Calculated properties

Crystal, Symmetry, Case, Method, Remark, Calculated energy gap [eV], experimental value
MgHg5Se4Te2, "P3m1, no. 156", -1% (0001) biaxial strain, DFT (r2SCAN), -, 0.0, -
Cs2H2FCl3, "Fmm2, no. 42", "ε = +2.4% along [100], all other strain components zero", hybrid DFT (HSE06), -, 6.0, -
Sb2Te3, Fdd2, -, r2SCAN0, doubtful, 1.1, Sb2Te3 (R-3m): band gap = 0.3 eV (300 K)
MnP-type PtSi, -, under +2.25% shear between [010] and [100], DFT-PBEsol, -, 0.0, "unstrained PtSi (B31, Pnma): band gap = 0 eV (a metal, no gap)"
ordered Al0.5In0.5N, "Pmn21, no. 31", -, DFT (r2SCAN), -, 1.5, "Al0.5In0.5N (alloy, wurtzite, P63mc): optical gap = 2.56 eV (film, sputtered on sapphire, degenerate n-type 10^20-10^21 cm-3, Burstein-Moss shifted)"
SrLa2HfO6, "R3, no. 146", -, hybrid DFT (HSE06), -, 5.8, -
VCu3, "Pm-3m, no. 221", -, LDA (VWN), -, 0.0, -
LiInSSe, "I212121, no. 24", uniaxial strain ε = -3% along [100], DFT (r2SCAN), -, 2.3, -
LiFePb2O6, R3, -, DFT (r2SCAN), -, 0.0, -
tetragonal GeS2, "I-42d, no. 122", -, HSE06+D3(BJ), -, 3.6, GeS2 (amorphous): optical gap = 3.15 eV
YHTeSe, Pm, -, DD-PBE0, -, 1.9, -
ZrPdSn, "F-43m, no. 216", -, hybrid DFT (HSE06), -, 0.7, -
Li2ScTlS2Se2, "P1, no. 1", "ε = -2.25% along [010], all other strain components zero", hybrid DFT (HSE06), -, 2.5, -
HfTi2Al4, "I4/mmm, no. 139", -, DFT (r2SCAN), -, 0.0, -
SiC, "P-4m2, no. 115", -, SCAN, -, 0.0, SiC (phase not stated): band gap = 3.0 eV (indirect)
NaCl-type InSe, -, uniaxial strain ε = +2% along [001], r2SCAN-L, -, 0.0, unstrained InSe (phase not stated): band gap = 1.3 eV (300 K)
MgCd2Zn5S8, P3m1, -, hybrid DFT (HSE06), -, 2.8, -
BeNa2SnS4, "I-4, no. 82", -, B1WC, -, 3.4, -
ScLaO3, "C2/c, no. 15", -, DFT (r2SCAN), -, 4.5, ScLaO3 (Pnma): band gap = 6.0 eV (onset of optical conductivity)
β-MoGe2, I4/mmm, -2.4% uniaxial strain along [100], DFT (LDA), -, 0.0, "unstrained MoGe2 (phase not stated): band gap = 0 eV (metallic, no gap)"
Hf3Ti3Mo2Ga4, C2/m, -, DFT-PBEsol, -, 0.0, -
NbGaF6, R-3, -, DD-RSH-CAM, -, 6.8, -
fluorite-type SnO2, -, -, LAK, -, 1.0, "SnO2 (phase not stated): band gap = 3.5 eV (approximate value, undoped n-type)"
Cd2GeSiAs4, "I-42m, no. 121", -, HISS, doubtful, 0.2, -
TaRhZn2, "P4mm, no. 99", -, HSE12, -, 0.0, -
ordered In0.5Al0.5Sb, "P-4m2, no. 115", -1% (001) biaxial strain, DFT (LDA), -, 0.3, -
Zn2Pb2BiAsSb2, "P1, no. 1", -, vdW-DF-C09, -, 0.0, -
KCu3Se2, "P-3m1, no. 164", -, GW (G₀W₀@r2SCAN), -, 1.6, -
InGa3N4, Pmm2, -, WC, -, 0.9, "InGa3N4 (alloy, P63mc): band gap = 2.55 eV (film, 105 nm, 295 K, optical transmission)"
MgCdZnTe3, "P2, no. 3", -, r2SCANh, -, 1.7, -
ordered Sc0.5Al0.5N, "P3m1, no. 156", uniaxial strain ε = -0.75% along [11-20], evGW@r2SCAN, -, 4.8, -
Sr2AgAuO4, "C2/m, no. 12", +1% (100) biaxial strain, DFT-PBEsol, -, 0.7, -